Calculated properties

ordered Mg0.2Hg0.8S0.8Te0.2 (space group I-4m2)
functional: MACE-MPA-0 (machine-learned potential)
elastic constant C44: 19.65 GPa
Poisson's ratio (Hill average): 0.358
longitudinal speed of sound in a polycrystal: 3.172 km/s
transverse speed of sound in a polycrystal: 1.490 km/s
elastic Debye temperature: 164.3 K

tetragonal ZrOS (space group P4/nmm)
functional: GGA-PBEsol
shear modulus (Hill average): 96.55 GPa
Young's modulus (Hill average): 246.3 GPa
elastic constant C11: 293.7 GPa
elastic constant C12: 137.7 GPa
elastic constant C13: 117.5 GPa

GaAlSb2 (space group P63mc)
functional: LDA
remark: doubtful
density of states within about 0.2 eV of the Fermi level: 0.306 states/eV per atom

Na2CsP (space group Fm-3m)
functional: HSEsol
volume: 26.3 Å³/atom

Mn2PdAuSb2 (space group P-4m2)
functional: MACE-MPA-0 (machine-learned potential)
energy of formation: -0.15 eV/atom

LuC2 (space group C2/c)
functional: PET-OMat-S (machine-learned potential)
shear modulus (Hill average): 47.21 GPa
Young's modulus (Hill average): 122.4 GPa
Poisson's ratio (Hill average): 0.296
longitudinal speed of sound in a polycrystal: 4.383 km/s
transverse speed of sound in a polycrystal: 2.360 km/s
elastic Debye temperature: 333.6 K

TiMnAg6 (space group P4/mmm)
functional: GGA-PBEsol
calculated band gap: 0.00 eV

Pt4VSe8Te2 (space group P3m1)
functional: PBEsol+DMFT
largest lasting moment of a d shell in the paramagnet: 1.848 μB
largest instantaneous moment of a d shell: 2.419 μB
mass enhancement of the quasiparticles: 2.650

SnIr6Hf (space group P4/mmm)
functional: HSE
calculated band gap: 0.00 eV

AgCrZr2 (space group P4/mmm), ε_biax = +2% in the (001) plane
functional: rSCAN
density of states within about 0.2 eV of the Fermi level: 0.945 states/eV per atom
mean Fermi velocity: 3.224 10⁵ m/s

SnPd4Sb (space group P4mm)
functional: SevenNet-l3i5 (machine-learned potential)
volume: 18.2 Å³/atom

Sb2S2Se (space group Immm)
functional: PET-OMat-S (machine-learned potential)
volume: 28.3 Å³/atom

C40 CrSi2 (space group P6_222), under uniaxial strain of +1% in the [11-20] direction
functional: GGA-PBEsol
volume: 11.7 Å³/atom
observed: unstrained CrSi2 (P6422): volume = 12.02 Å³/atom (diffraction)

AlTlSrSe4 (space group P4/nbm)
functional: r²SCAN
hole mass (harmonic mean over directions): 1.032 m_e

Cd2MgTe3 (space group Cc), under uniaxial strain of +0.5% in the [010] direction
functional: HSE
calculated smallest direct gap: 2.069 eV
hole mass (harmonic mean over directions): 0.299 m_e
energy relative to the unstrained cell: 0.089 meV/atom
uniaxial stress, positive in tension: 0.199 GPa

CoAg (space group R-3m), +0.8% biaxial strain in the (0001) plane
functional: LDA
net moment: 0.81 μB/atom

PuZn2 (space group P6/mmm)
functional: HISS
density of states within about 0.2 eV of the Fermi level: 0.290 states/eV per atom
spin polarisation near the Fermi level: 4.27 %
largest spin moment on one atom: 4.974 μB

Na2CuBr4 (space group Cmmm)
functional: HSE
net moment: 0.14 μB/atom

SrCsBr3 (space group P4/mbm)
functional: GGA-PBEsol
onset of strong absorption (10 per μm): 5.308 eV
reflectance at 589 nm: 8.952 %
refractive index at 589 nm: 1.854
extinction coefficient at 589 nm: 0.000
refractive index at 193 nm: 2.208
extinction coefficient at 193 nm: 1.269

Ti5Ni3 (space group P4/mmm), +2.4% biaxial strain in the (001) plane
functional: GGA-PBEsol
calculated band gap: 0.00 eV

Ga4CuRu5 (space group P4/mmm)
functional: GGA-PBEsol
volume: 13.3 Å³/atom

RhCu3Al3 (space group R3m)
functional: r²SCAN
energy of formation: -0.26 eV/atom

SnBa2As2 (space group Immm)
functional: OFR2
remark: doubtful: it includes the strain energy of another functional's geometry
energy of formation: -0.94 eV/atom

Cu4IrTi (space group F-43m), ε_biax = -1.2% in the (001) plane
functional: r2SCAN+rVV10+SOC
calculated band gap: 0.00 eV

ordered In0.5Al0.5S (space group Ima2)
functional: r2SCAN+rVV10
calculated smallest direct gap: 1.669 eV

MoTi3N4 (space group R-3m), ε_biax = +1% in the (0001) plane
functional: MACE-MPA-0 (machine-learned potential)
volume: 9.8 Å³/atom

CdSe (space group P6_3/mmc)
functional: WC
density of states within about 0.2 eV of the Fermi level: 0.056 states/eV per atom

CoAg5Al (space group I4mm)
functional: GGA-PBEsol
net moment: 0.25 μB/atom

Sn2Pb5Se7 (space group Immm)
functional: r²SCAN
calculated band gap: 0.23 eV

C2H6Cl5TaTe (space group Cmc2_1)
functional: r2SCAN+D3(BJ)
lattice constant a: 8.104 Å
lattice constant b: 12.04 Å
lattice constant c: 10.79 Å
density: 3.257 g/cm³
mean distance to the nearest neighbour: 1.651 Å
observed: a = 8.023 Å (single crystal, 100 K, single-crystal X-ray diffraction, on the paper's own axes)

SbP (space group C2/m), at a pressure of 2 GPa
functional: r²SCAN
longest distance from P to its first shell of neighbours: 2.193 Å
change in volume: -5.824 %

V2P (space group I4/mcm)
functional: r²SCAN
density of states within about 0.2 eV of the Fermi level: 0.875 states/eV per atom